| crystal | space group | case | functional | remark | result | observed |
|---|---|---|---|---|---|---|
| Ni₃B | Pnma | interstitial Be (Beᵢ) | r2SCAN | with one B atom pushed out of its site | relaxation volume Ω_rel of an interstitial beryllium atom 8.9 Å³ | - |
| PbLa3I3 | I4132 | - | r2SCAN | - | atomic volume 40 Å³/atom | volume 37.55 Å³/atom (293 K, diffraction) |
| Nb₂Te | P2₁/m | - | r2SCAN+D4 | - | bulk modulus B0 85 GPa | - |
| ZnInAsSe | Pmn21 | - | derived from HSE06, and from the study of doping limits (r2SCAN+rVV10, against HSE06's band edges) | - | Fermi energy range ΔEF between the two doping limits 1.29 eV | - |
| SnGeO4 | P2/c | - | HSE06 | - | atomic volume 10 Å³/atom | - |
| La2CdO2Se2 | P42/nmc | - | r2SCAN+rVV10 | - | modulus of elasticity in shear 37 GPa; Young's modulus E 95 GPa | - |
| RbAu₂Bi₄ | P4₂/mnm | - | r2SCAN+rVV10 | - | modulus of elasticity in shear 15 GPa; Young's modulus E 42 GPa | - |
| Ni₂MnGa | I4/mmm | - | r2SCAN | - | ΔHf -0.4 eV per atom | Ni2MnGa (Fm-3m): formation enthalpy -119 kJ/mol (give or take 0.04, by high-temperature direct reaction calorimetry) |